## cubic SnNi₃N (space group Pm3̄m), +3% (111) biaxial strain, out-of-plane dimension fixed
HSE06 results
computed bandgap energy: 0.0 eV

## cubic CuMoNbTi (space group F4̄3m), -1% equibiaxial strain in (001)
HSE06 results
computed bandgap energy: 0.0 eV

## tetragonal Ru₃Ta₅ (space group P4/mmm)
r2SCAN+SOC results
computed bandgap energy: 0.0 eV

## zinc-blende AlSb, uniaxially strained by +1% along [110]
WC results
computed bandgap energy: 1.1 eV
expt.: unstrained AlSb (sphalerite, F-43m): band gap 1.58 eV (300 K, indirect)

## orthorhombic Y₄AsTe₃ (space group Cmmm)
BEEF-vdW results
computed bandgap energy: 0.0 eV

## monoclinic WF₃ (space group C2/m), +0.8% equibiaxial strain in (001)
HSE06 results
computed bandgap energy: 1.1 eV

## In2O (space group P63mc), on the lattice of Sc2O
HSE06 results
computed bandgap energy: 0.0 eV

## zinc-blende CdTe (space group F4̄3m)
HSE06 results
computed bandgap energy: 1.5 eV
expt.: band gap 1.56 eV (0 K)

## ScPO4 (space group P21/c), on the lattice of ScSbO4
GW (G₀W₀@HSE06) results
computed bandgap energy: 4.5 eV
expt.: unstrained ScPO4 (I41/amd): band gap 7.2 eV

## monoclinic Ga₂In₂S₅Se (space group C2), uniaxially strained by -4.5% along [100]
r2SCAN results
computed bandgap energy: 0.6 eV

## cubic KCsSe (space group F4̄3m), at the lattice parameters of CsKS
HSE06 results
computed bandgap energy: 2.9 eV

## tetragonal Al₂CaTe₄ (space group P4/nbm), +0.5% equibiaxial strain in (001)
WC results
computed bandgap energy: 1.2 eV

## tetragonal In₂CdZnMg₂ (space group P4̄m2)
r2SCAN results
computed bandgap energy: 0.0 eV

## Cd2ScZn (space group F-43m)
HISS+SOC results
computed bandgap energy: 0.0 eV

## rhombohedral Ga₄BSb₅ (space group R3m)
HSE06 results
computed bandgap energy: 0.0 eV

## tetragonal AlAgMg₄ (space group I422)
BLYP+SOC results
computed bandgap energy: 0.0 eV

## Bi2SiO5 (space group Cmc21)
DD-r2SCANH results
computed bandgap energy: 4.8 eV

## hexagonal SnSTe (space group P6₃mc)
HSEsol results
computed bandgap energy: 0.0 eV

## tetragonal LuAs₂O₄Cl (space group P4/mmm), at the lattice parameters of LuSb₂O₄Cl
r2SCAN+D3(BJ)-ATM results
computed bandgap energy: 0.8 eV

## La2AgC (space group R-3m), on the lattice of Y2AgC
HSE06 results
computed bandgap energy: 0.0 eV

## triclinic Tl₂SiSe₃ (space group P1̄)
TASK results
computed bandgap energy: 3.0 eV
expt.: Tl2SiSe3 (phase not stated): band gap 2.1 eV

## monoclinic SbSeCl (space group C2/m)
HSE06+D3(BJ) results
computed bandgap energy: 1.3 eV

## trigonal Co₅TiS₆ (space group P3̄1m)
HSE06 results
computed bandgap energy: 0.0 eV

## CoSi2 (space group I4/mcm), at 3 GPa
optB88-vdW results
computed bandgap energy: 0.0 eV